Measurements on Y2S3 (P21/m) find a volume of 23.57 Å³/atom (293 K, diffraction). With DFT (PBEsol), we obtain for yttrium sesquisulfide [C2/c, No. 15] a cell volume per atom of 24.9 Å³ per atom.

With HSEsol, we obtain for Ba4PBiO [I4mm, No. 107] a B0 of 39 GPa.

Calculations on palladium telluride (Pd3Te2) [R32, No. 155] with DFT (PBEsol) yield a basal-plane ρe-ph at 300 K of 15.75 μΩ·cm, a phonon-limited resistivity along the c axis at 300 K of 16.26 μΩ·cm, an e-ph coupling constant of 0.182 and a mean free path le of conduction electrons at 300 K of 14.53 nm.

Calculations on NbSi3C3Sn [Pm, No. 6] with PET-OMAD-S (machine-learned potential) yield a heat of formation of 0.40 eV per atom.

Calculations on sodium platinum oxide (Na2PtO2) [P-3m1, No. 164] with PBEsol+U yield a min. optical phonon freq. at Γ (imag. as negative) of 122.2 1/cm.

Calculations on barium calcium zirconium oxide (BaCaZr2O6) [Imm2, No. 44] with rSCAN yield a calculated band gap Eg of 4.23 eV.

With PET-MAD-S 1.6 (machine-learned potential), we obtain for ZrRhPdAl intermetallic [F-43m, No. 216] a min. optical phonon freq. at Γ (imag. as negative) of 94.61 1/cm.

With HISS, we obtain for ZrRh2Ga intermetallic [I4/mmm, No. 139] a cell volume per atom of 15.3 Å³ per atom.

With PBEsol on HSE06 bands + spin-orbit coupling, we obtain for rock-salt SrS [Fm-3m] a direction-averaged μe at 300 K of 51.68 cm²/(V s), a μe along the stress axis at 300 K of 51.68 cm²/(V s) and an average μe perpendicular to the stress direction at T = 300 K of 51.68 cm²/(V s).

Calculations on cesium zinc arsenide (CsZnAs) [P4/nmm, No. 129] with optB88-vdW yield a heat of formation of -0.48 eV per atom.

With DFT (r2SCAN), we obtain for NaCuSe [Cmcm] (at 8 GPa) (remark: doubtful: two programs disagree under PBEsol) a min. optical phonon freq. at Γ (imag. as negative) of 49.23 1/cm.

Calculations on nickel zirconium oxide (NiZrO3) [R-3, No. 148] ((10-10) biaxial strain, ε = +1%) with DFT (PBEsol) (remark: without LO-TO splitting) yield a highest phonon wavenumber at q = 0 (without LO–TO splitting) of 633 1/cm.

Calculations on IrPd7 [Fm-3m] with DFT (r2SCAN) yield a cell volume per atom of 14.8 Å³ per atom.

With HSE03, we obtain for potassium sodium thallium chloride (KNa2TlCl4) [P2/m, No. 10] a hole conductivity effective mass (directional harmonic mean) of 1.423 m_0, a Voigt–Reuss–Hill shear modulus of 10.42 GPa, a Hill Young's modulus EH of 26.76 GPa, an isotropic Poisson ratio (VRH) of 0.284, a polycrystalline P-wave velocity of 3.267 km/s and a transverse acoustic velocity vT in polycrystalline form of 1.795 km/s.

With PET-OMAD-S (machine-learned potential), we obtain for Si5C3Ge2 [I-4m2, No. 119] ((001) biaxial strain, ε = +0.8%) a cell volume per atom of 13.9 Å³ per atom.

With HISS, we obtain for KCO3 [R-3c] (remark: doubtful: the average over energy may be far from the value at the Fermi level itself, and can even change the other way) a density of states N(E) averaged over approximately EF ± 0.2 eV of 1.063 states/eV per atom.

Calculations on VIr2Rh intermetallic [P4/mmm, No. 123] ((110) biaxial strain, ε = -2%) with PET-OMAD-S (machine-learned potential) yield an E_strained − E_unstrained of 23.16 meV/atom and a mean in-plane stress σ∥ (positive = tensile) of -14.48 GPa.

With DFT (PBEsol), we obtain for Ti4C2GeSn [P-6m2, No. 187] a cell volume per atom of 13.8 Å³ per atom.

Calculations on half-Heusler TiPtGe [F-43m] with DFT (r2SCAN) yield a min. optical phonon freq. at Γ (imag. as negative) of 197.4 1/cm, a lattice thermal conductivity at 300 K, averaged over x, y and z of 26.96 W/(m K) and a Tr(κL)/3 at 300 K with zero isotopic mass variance of 27.85 W/(m K).

With DFT-LDA, we obtain for Ti2WGe2Si4 [C222, No. 21] a cell volume per atom of 13.9 Å³ per atom.

Calculations on Li2CdSiSe2STe [Cm, No. 8] ((001) biaxial strain, ε = +0.8%) with DFT (r2SCAN) yield a min. optical phonon freq. at Γ (imag. as negative) of 55.10 1/cm, an average electronic part of the relative permittivity of 5.434 and a long-wavelength index of refraction (isotropic average) of 2.331.

With DFT (r2SCAN), we obtain for NbVO5 [Pmn21] (+0.8% biaxial strain in the (001) plane) a min. optical phonon freq. at Γ (imag. as negative) of 33.18 1/cm, an average electronic part of the relative permittivity of 4.987 and a long-wavelength index of refraction (isotropic average) of 2.233.

With hybrid DFT (HSE06), we obtain for V4AgCuC2 [P-6m2] a density of states N(E) averaged over approximately EF ± 0.2 eV of 0.579 states/eV per atom.

Calculations on SnPb3CGe3 [P3m1, No. 156] with MS-B86bl yield a heat of formation of 0.64 eV per atom.